Computed values

HSEsol gives RbNaCdTe2 (I-4m2) a volume of 33.9 Å³ per atom.

PBEsol+DMFT at 600 K, paramagnetic predicts that Mn4Y2O7 (No. 12) (double counting: following, kelvin: 600) has a gap of the paramagnet by DMFT of 3.6 eV, a paramagnet's largest lasting local moment along one axis by DMFT of 4.8 μB and a largest instantaneous local moment along one axis by DMFT of 4.86 μB.

DFT-PBE gives AgPd2Sc (No. 225) a net magnetic moment of 0.00 μB per atom.

DFT-PBEsol predicts that VLiAs (No. 129) has a volume of 15.1 Å³ per atom.

DFT (r2SCAN) gives Rb2SbBrCl4 (No. 107) an electronic permittivity by r2SCAN of 2.98.

hybrid DFT (HSE06) predicts that CrGeO4 (I41md) has a volume of 9.3 Å³ per atom.

DFT (r2SCAN) predicts that LiLuO2 (Pbca) has a net magnetic moment of 0.00 μB per atom.

DFT (r2SCAN) gives Ti2V2C3P (P63/mmc) a net magnetic moment of 0.04 μB per atom.

an optimally tuned hybrid (PBE-based, with a spin-orbit correction) predicts that Y2SrSe4 (No. 10) has a calculated excess of the least direct gap over the band gap, by the optimally tuned hybrid of 0.00 eV.

DFT-PBE gives Heusler ZnNi2Ge a formation energy of -0.23 eV per atom.

DFT-PBE gives ZnRh4Cr2Ge (No. 123) a density of 9.85 g/cm³, an energy above competing phases of 2 meV/atom, a cohesive energy of 4.79 eV/atom and a states at Fermi level of 0.43 per eV per atom.

DFT (r2SCAN) gives NiCs2Br6 (No. 225) a volume of 33.8 Å³ per atom.

r²SCAN+rVV10 predicts that MgHfTe3 (Fddd) has a net magnetic moment of 0.00 μB per atom.

HSE06+D3 gives Sb2TeSe2 (No. 160) a formation energy of -0.22 eV per atom.

HSEsol predicts that TlLaSe2 (Amm2) has a calculated band gap of 0.34 eV.

DFT (r2SCAN) gives PtLi2O2 (No. 71) a formation energy of -1.45 eV per atom.

r²SCAN+rVV10 predicts that La4O4Se3 (Cm) (no spin) has a formation energy of -3.16 eV per atom.

DFT (r2SCAN) predicts that SnMnHgSe4 (No. 16) has a volume of 28.6 Å³ per atom.

When BiNbO4 (P-1) is measured, the volume is 13.55 Å³/atom (diffraction). r²SCAN+U predicts that BiNbO4 (Cc) has a volume of 14.1 Å³ per atom.

DFT (r2SCAN) gives Pt3Rb2O8 (No. 12) a density of 6.99 g/cm³, an energy above competing phases of -2 meV/atom, a cohesive energy of 4.07 eV/atom and a states at Fermi level of 0.09 per eV per atom.

DFT-PBE predicts that La3LiAs2Te3 (No. 193) has a formation energy of -1.33 eV per atom.

r²SCAN+rVV10 gives K4CuHgO4 (Imma) a formation energy of -1.12 eV per atom.

DFT (r2SCAN) predicts that V4C2N (No. 11) has a formation energy of -0.78 eV per atom.

r²SCAN+U gives MnFeIn4O8 (F-43m) a volume of 13.1 Å³ per atom.